Crystal  Space group  System  Method  Remark  Result  expt.
PtNiMo2Ti8  I4/mmm, tetragonal  +1.5% (100) biaxial strain  PBEsol  -  average volume per atom 15.5 Å3/atom  -
EuGe2-type BaSi2  -  +1.5% (10-10) biaxial strain, out-of-plane dimension fixed  r2SCAN  without LO-TO splitting  highest Γ-point phonon frequency 389 cm^-1  BaSi2 (orthorhombic, Pnma): highest zone-centre phonon 486 cm⁻¹ (film, Raman microscopy)